{"formula": "SiO2", "sg": "I41/amd, tetragonal", "xc": "PBEsol", "a [angstrom]": 3.501, "unit-cell parameter c [angstrom]": 8.471, "ρ_calc [g/cm3]": 3.844, "average distance from each atom to its closest neighbor [angstrom]": 1.766, "average nearest-neighbor distance around Si (CN = 6) [angstrom]": 1.779, "lab value": "SiO2 (amorphous, fused quartz glass): density = 2.2 g/cm³ (293 K)"}
{"formula": "Ta2CN", "sg": "Imm2, orthorhombic", "xc": "PBEsol", "a [angstrom]": 2.977, "cell parameter along the b axis [angstrom]": 11.42, "unit-cell parameter c [angstrom]": 5.144, "ρ_calc [g/cm3]": 14.73, "average distance from each atom to its closest neighbor [angstrom]": 2.227, "minimum interatomic distance [angstrom]": 2.224}
{"formula": "WSSe", "sg": "P-6m2", "xc": "PBE+D3(BJ)", "a [angstrom]": 3.214, "unit-cell parameter c [angstrom]": 24.93}
{"formula": "ordered Sn0.5Si0.5C", "sg": "P3m1, trigonal", "xc": "PBEsol", "a [angstrom]": 3.314, "unit-cell parameter c [angstrom]": 5.483}
{"formula": "ordered Zr0.25Ti0.75O2", "sg": "Immm, orthorhombic", "xc": "r2SCAN", "a [angstrom]": 6.084, "cell parameter along the b axis [angstrom]": 6.568, "ρ_calc [g/cm3]": 4.543, "average distance from each atom to its closest neighbor [angstrom]": 1.966, "average nearest-neighbor distance around Zr (CN = 6) [angstrom]": 2.079}
{"formula": "Co3IrSi4", "sg": "R3, rhombohedral", "case": "nickel substituting for cobalt, 16.7% Ni-doped", "xc": "r2SCAN", "a [angstrom]": 6.344, "unit-cell parameter c [angstrom]": 7.813, "average of the 13 shortest interatomic distances from the doping site [angstrom]": 2.569, "atomic volume change ΔΩ/Ω_0 [%]": 0.494}
{"formula": "GeSi2C3", "sg": "P3m1", "xc": "PBE", "a [angstrom]": 3.150, "unit-cell parameter c [angstrom]": 7.720}
{"formula": "cubic BaZrO3", "sg": "Pm-3m", "case": "Sc substituting for Zr, 1 in 8", "xc": "PBE", "a [angstrom]": 4.230, "average of the 6 shortest interatomic distances from the doping site [angstrom]": 2.134, "atomic volume change ΔΩ/Ω_0 [%]": -0.040}
{"formula": "Ga3Al3N4P2", "sg": "Cm", "xc": "PBEsol", "a [angstrom]": 12.57, "cell parameter along the b axis [angstrom]": 3.362, "unit-cell parameter c [angstrom]": 8.010, "interaxial angle β in the conventional cell [degrees]": 106.1}
{"formula": "2H-WTe2", "sg": "P63/mmc, hexagonal", "case": "phosphorus substituting for tellurium, 6.25% P-doped", "xc": "rev-vdW-DF2", "a [angstrom]": 3.526, "unit-cell parameter c [angstrom]": 13.90, "average of the 3 shortest interatomic distances from the doping site [angstrom]": 2.412, "atomic volume change ΔΩ/Ω_0 [%]": -2.109}
{"formula": "CaInAlO4", "sg": "R3m", "xc": "PBEsol", "a [angstrom]": 3.376, "unit-cell parameter c [angstrom]": 26.59, "ρ_calc [g/cm3]": 4.668, "average distance from each atom to its closest neighbor [angstrom]": 2.001, "minimum interatomic distance [angstrom]": 1.827}
{"formula": "ordered Ge0.25Si0.75", "sg": "Fmm2, orthorhombic", "case": "phosphorus substituting for germanium, on 1 of 8 sublattice sites", "xc": "PBEsol", "a [angstrom]": 3.861, "cell parameter along the b axis [angstrom]": 9.475, "unit-cell parameter c [angstrom]": 9.519, "average of the 4 shortest interatomic distances from the doping site [angstrom]": 2.346, "atomic volume change ΔΩ/Ω_0 [%]": -0.850}
{"formula": "Ti2CrN3", "sg": "Immm", "xc": "PBEsol", "a [angstrom]": 2.953, "cell parameter along the b axis [angstrom]": 4.170, "unit-cell parameter c [angstrom]": 8.768, "ρ_calc [g/cm3]": 5.836, "average distance from each atom to its closest neighbor [angstrom]": 2.055, "minimum interatomic distance [angstrom]": 2.049}
{"formula": "ordered MgS0.25Te0.75", "sg": "P3m1, trigonal", "xc": "PBE", "a [angstrom]": 4.468, "unit-cell parameter c [angstrom]": 14.52}
{"formula": "zincblende GaSb", "case": "germanium substituting for antimony, on 1 of 16 sublattice sites", "xc": "PBEsol", "a [angstrom]": 6.083, "average of the 4 shortest interatomic distances from the doping site [angstrom]": 2.459, "atomic volume change ΔΩ/Ω_0 [%]": -1.405}
{"formula": "TiGeSi", "sg": "Fdd2", "xc": "PBEsol", "a [angstrom]": 4.881, "cell parameter along the b axis [angstrom]": 8.626, "unit-cell parameter c [angstrom]": 8.362, "ρ_calc [g/cm3]": 5.606, "average distance from each atom to its closest neighbor [angstrom]": 2.571, "minimum interatomic distance [angstrom]": 2.571}
{"formula": "MoSSe", "sg": "P-6m2, hexagonal", "case": "tellurium substituting for sulfur, on 1 of 8 sublattice sites", "xc": "PBE+D3(BJ)", "a [angstrom]": 3.230, "unit-cell parameter c [angstrom]": 12.61, "average of the 3 shortest interatomic distances from the doping site [angstrom]": 2.702, "atomic volume change ΔΩ/Ω_0 [%]": 2.921}
{"formula": "In3PAs2", "sg": "I-4m2, tetragonal", "case": "with -1.5% equibiaxial strain applied parallel to (001)", "xc": "PBEsol", "a [angstrom]": 4.198, "unit-cell parameter c [angstrom]": 18.32}
{"formula": "ordered SnS1.75Te0.25", "sg": "R3m, rhombohedral", "xc": "PBEsol", "a [angstrom]": 7.516, "unit-cell parameter c [angstrom]": 17.90}
{"formula": "8H-ZnS", "sg": "P63mc, hexagonal", "xc": "r2SCAN", "a [angstrom]": 3.809, "unit-cell parameter c [angstrom]": 24.90, "lab value": "a = 3.82, c = 24.96 Å (8H)"}
{"formula": "ZrTiS4", "sg": "P-3m1", "xc": "PBE+D3(BJ)", "a [angstrom]": 3.509, "unit-cell parameter c [angstrom]": 11.19}
{"formula": "Zr2As3Se", "sg": "P4mm, tetragonal", "case": "sulfur substituting for selenium, on 1 of 4 sublattice sites", "xc": "r2SCAN", "a [angstrom]": 3.800, "unit-cell parameter c [angstrom]": 8.057, "average of the 5 shortest interatomic distances from the doping site [angstrom]": 2.798, "atomic volume change ΔΩ/Ω_0 [%]": -0.820}
{"formula": "HfFe2ZnO6", "sg": "R3, rhombohedral", "case": "nitrogen substituting for oxygen (site 2 of 2), on 1 of 24 sublattice sites", "xc": "PBE", "a [angstrom]": 5.206, "unit-cell parameter c [angstrom]": 14.07, "average of the 4 shortest interatomic distances from the doping site [angstrom]": 2.034, "atomic volume change ΔΩ/Ω_0 [%]": -0.241}
{"formula": "BeMnTi2", "sg": "Fm-3m, cubic", "xc": "PBE", "a [angstrom]": 5.933, "ρ_calc [g/cm3]": 5.079, "average distance from each atom to its closest neighbor [angstrom]": 2.569, "average nearest-neighbor distance around Be (CN = 8) [angstrom]": 2.569}
{"formula": "ReMo2WS8", "sg": "Pmm2, orthorhombic", "xc": "PBE+D3(BJ)", "a [angstrom]": 3.138, "cell parameter along the b axis [angstrom]": 12.07, "unit-cell parameter c [angstrom]": 5.458}
{"formula": "Mo2CrVN4", "sg": "P-3m1, trigonal", "xc": "PBE", "remark": "doubtful", "a [angstrom]": 2.805, "unit-cell parameter c [angstrom]": 10.88, "ρ_calc [g/cm3]": 7.853, "average distance from each atom to its closest neighbor [angstrom]": 2.086, "minimum interatomic distance [angstrom]": 2.047}
{"formula": "zincblende AlAs", "xc": "PBEsol", "a [angstrom]": 5.681, "ρ_calc [g/cm3]": 3.692, "average distance from each atom to its closest neighbor [angstrom]": 2.460, "average nearest-neighbor distance around As (CN = 4) [angstrom]": 2.460, "lab value": "a = 5.66 Å (298 K), density = 3.79 g/cm³ (298 K)"}
{"formula": "ordered KMg0.5Zn0.5F3", "sg": "Fm-3m, cubic", "xc": "PBE", "a [angstrom]": 8.169}
{"formula": "Cs2NiO2", "sg": "I4/mmm", "xc": "PBEsol", "a [angstrom]": 4.353, "unit-cell parameter c [angstrom]": 13.39, "ρ_calc [g/cm3]": 4.665, "average distance from each atom to its closest neighbor [angstrom]": 2.219, "minimum interatomic distance [angstrom]": 1.682, "lab value": "a = 4.407, c = 13.561 Å (298 K, powder X-ray diffraction)"}
{"formula": "ordered Na0.5Li0.5TaO3", "sg": "R3, rhombohedral", "case": "niobium substituting for tantalum (site 1 of 2), on 1 of 8 sublattice sites", "xc": "PBEsol", "a [angstrom]": 5.343, "unit-cell parameter c [angstrom]": 13.74, "average of the 6 shortest interatomic distances from the doping site [angstrom]": 1.989, "atomic volume change ΔΩ/Ω_0 [%]": -0.030}
{"formula": "AgCu2", "sg": "P-3m1", "case": "Li substituting for Ag, 1 in 9", "xc": "r2SCAN", "a [angstrom]": 2.693, "unit-cell parameter c [angstrom]": 6.405, "average of the 12 shortest interatomic distances from the doping site [angstrom]": 2.679, "atomic volume change ΔΩ/Ω_0 [%]": -1.615}
{"formula": "ordered HgS0.5Se0.5", "sg": "P-4m2, tetragonal", "xc": "r2SCAN", "a [angstrom]": 4.288, "unit-cell parameter c [angstrom]": 6.068}